Rh2O3(II)-type gallium oxide, uniaxial [001] strain of -1% by hybrid DFT (HSE06) -> V/N 9 A^3/atom [experiment: unstrained Ga2O3 (C2/m): volume = 10.44 Å³/atom (273 K, diffraction)]